Computed values

Compound  Symmetry  Case  Method  Remark  Result  measured
Ga4SnSb2Te  I-42m  -  r²SCAN+rVV10  -  shear modulus 30 GPa; Young's modulus 76 GPa  -
La5YO14N2  P-1  -  r2SCAN meta-GGA  -  magnetic moment 0.00 μB per atom  -
AlW3Te6  Imm2  -  r²SCAN+rVV10  -  volume 25.3 Å³ per atom  -
hR24-WB3  R-3m  -  DFT (PBEsol)  -  magnetic moment 0.00 μB per atom  -
Cs16Ag7Bi8RhBr48  I4/m  -  HSEsol  -  theoretical band gap 1.81 eV  -
MnCuS2  Cm  -  r2SCAN meta-GGA  -  formation energy -0.68 eV per atom  -
Bi2Cd3I12  P-31m  -  HSE06 hybrid DFT  -  theoretical band gap 3.17 eV  -
CsGaC9SbTe  Cm  -  r²SCAN+rVV10  -  density 3.77 g/cm³; energy above competing phases 80 meV/atom; cohesive energy 6.18 eV/atom; states at Fermi level 0.07 per eV per atom  -
ScSbO4  I4_1md  -  the study of doping limits (r²SCAN, against HSE06's band edges)  -  p-type doping limit above the valence-band top 1.94 eV; n-type doping limit below the conduction-band bottom -0.17 eV  -
(3 1 0) Al2InN3 surface  Cmc2_1  -  r2SCAN meta-GGA  -  surface energy 2.05 J/m²  -
tsumgallite (GaO2H)  -  -  r²SCAN+rVV10  -  volume 8.1 Å³ per atom  volume = 8.21 Å³/atom (303 K, diffraction)
Ba3Hf2TaNbO12  R3m  -  HSE06 hybrid DFT  -  volume 14.3 Å³ per atom  -
Y5Lu2N6F2  R-3m  -  r²SCAN+rVV10  -  formation energy -2.45 eV per atom  -
BiNaTeS  F-43m  -  r²SCAN+rVV10  -  volume 27.4 Å³ per atom  -
Al3TaN4  P3m1  (10-11) surface  r2SCAN meta-GGA  -  surface energy 2.32 J/m²  -
Ga23BeRu8  C2/m  -  r2SCAN meta-GGA  -  theoretical band gap 0.00 eV  -
CaBeSi2S6  P4/nbm  -  HSE06 hybrid DFT  -  theoretical band gap 3.71 eV  -
(0 0 1) Ta3TiS6 surface  Pmma  -  r²SCAN+rVV10  -  work function 4.17 eV  -
Pr2CoSi  R3m  -  r²SCAN+rVV10  4f moments left out; the magnetic order is undecided  magnetic moment 0.14 μB per atom  -
Hf4Ge4H  R3m  -  r2SCAN meta-GGA  -  volume 17.9 Å³ per atom  -
(0001) Ti6CuN3S6 surface  P-31m  -  r2SCAN meta-GGA  -  work function 4.98 eV  -
MoS2  P-62c  -  rev-vdW-DF2  -  magnetic moment 0.00 μB per atom  -
(1 0 0) In2BaSiSe6 surface  I422  against: water  HSE06, as a correction to r²SCAN+rVV10  -  ionisation energy by HSE06 6.30 eV; electron affinity by HSE06 3.57 eV  -
Pd17La3Sr4  P-43m  -  r2SCAN meta-GGA  -  volume 19.7 Å³ per atom  -